DFT results

1. TiSi₂O₆ (C2, monoclinic), -2% biaxial strain in the (001) plane: CHGNet 0.3.0 (machine-learned potential) volume 15.5 Å³/atom
2. AlB₅N₆ (Cm, monoclinic), at 4 GPa: DFT (LDA) volume 6.4 Å³/atom
3. NaLaFeTaO₆ (F4̄3m, cubic): DFT-PBEsol volume 11.3 Å³/atom
4. CoZnO₂ (Cm, monoclinic), -3% biaxial strain in the (001) plane: BLYP volume 12.2 Å³/atom
5. ordered Sn₀.₇₅Ge₀.₂₅O₂ (P2, monoclinic): PET-OMat-S (machine-learned potential) volume 11.6 Å³/atom
6. In₆P₅As (R3, rhombohedral): SevenNet-0 (machine-learned potential) volume 26.7 Å³/atom
7. W₂Si₃C₅ (R3m, rhombohedral), +1% uniaxial strain along [0001]: DFT-PBEsol volume 11.3 Å³/atom
8. Mo2S3Se (P3m1), -3% biaxial strain in the (0001) plane: GFN1-xTB (tight binding) (remark: doubtful: it relaxed to a cell whose proportions differ from the given one's by over 8%) volume 17.5 Å³/atom
9. VSTe (R3m, rhombohedral), at 2 GPa: PBE+D3(BJ) volume 19.0 Å³/atom
10. MoCo3 (Pm-3m): PET-OMat-S (machine-learned potential) volume 11.5 Å³/atom [experimental value: MoCo3 (P63/mmc): volume 11.69 Å³/atom (diffraction)]
11. titanium monocarbide (P6₃/mmc, hexagonal): GFN1-xTB (tight binding) volume 11.6 Å³/atom [experimental value: TiC (Fm-3m): volume 10.13 Å³/atom (diffraction)]
12. w-aluminium nitride, +0.5% biaxial strain in the (10-10) plane: MACE-MPA-0 (machine-learned potential) volume 10.8 Å³/atom [experimental value: unstrained AlN (P63mc): volume 10.43 Å³/atom (diffraction)]
13. ZrO2 (P42/nmc), +1% biaxial strain in the (001) plane: rigid-ion Morse (force field) (remark: doubtful) volume 11.2 Å³/atom [experimental value: unstrained ZrO2 (P42/nmc): volume 11.13 Å³/atom (diffraction)]
14. In₄AsN₃ (P4̄3m, cubic): MACE-MPA-0 (machine-learned potential) volume 18.7 Å³/atom
15. In5AlP6 (Cm), -2% uniaxial strain along [001]: DFT-PBEsol volume 24.3 Å³/atom
16. Hf₂TiS₃Se₃ (Cm, monoclinic), +1.5% biaxial strain in the (001) plane: rev-vdW-DF2 volume 22.9 Å³/atom